DFT results

* rhombohedral MnCr2VTe6 (R3, rhombohedral): r2SCAN+rVV10 quadrupole coupling size (V) 1.10 MHz, highest NQR line (V) 0.236 MHz
* rhombohedral SrPdAgIn (R3m, rhombohedral): r²SCAN quadrupole coupling size (In) 362 MHz, highest NQR line (In) 60.3 MHz
* α-LiAlH4: r²SCAN quadrupole coupling size (Al) 3.52 MHz, highest NQR line (Al) 1.03 MHz; vs measured: quadrupole coupling = 3.9 MHz (for Al, for ²⁷Al)
* orthorhombic SrCo2Sn8 (Cccm, orthorhombic): r²SCAN quadrupole coupling size (Co) 19.5 MHz, highest NQR line (Co) 4.15 MHz
* rhombohedral Th2RuSe (R-3m, rhombohedral): r2SCAN+rVV10 quadrupole coupling size (Ru) 81.5 MHz, highest NQR line (Ru) 24.4 MHz, field gradient Vzz (Se) 1.00 ×10²¹ V/m², field gradient's asymmetry (Se) 0.00
* tetragonal SrMn2As2 (I4/mmm, tetragonal): r²SCAN quadrupole coupling size (Mn) 19.0 MHz, highest NQR line (Mn) 5.69 MHz, field gradient Vzz (As) -0.77 ×10²¹ V/m², field gradient's asymmetry (As) 0.00, quadrupole coupling size (As) 5.75 MHz, highest NQR line (As) 2.88 MHz
* monoclinic Tl2HfI4Br2 (C2/m, monoclinic): r2SCAN+rVV10 quadrupole coupling size (Br) 77.1 MHz, highest NQR line (Br) 38.6 MHz
* monoclinic Zn2MnTa2O8 (C2/c, monoclinic): r2SCAN+U quadrupole coupling size (Mn) 8.86 MHz, highest NQR line (Mn) 2.48 MHz, field gradient Vzz (Ta) 7.55 ×10²¹ V/m², field gradient's asymmetry (Ta) 0.34, quadrupole coupling size (Ta) 579 MHz, highest NQR line (Ta) 123 MHz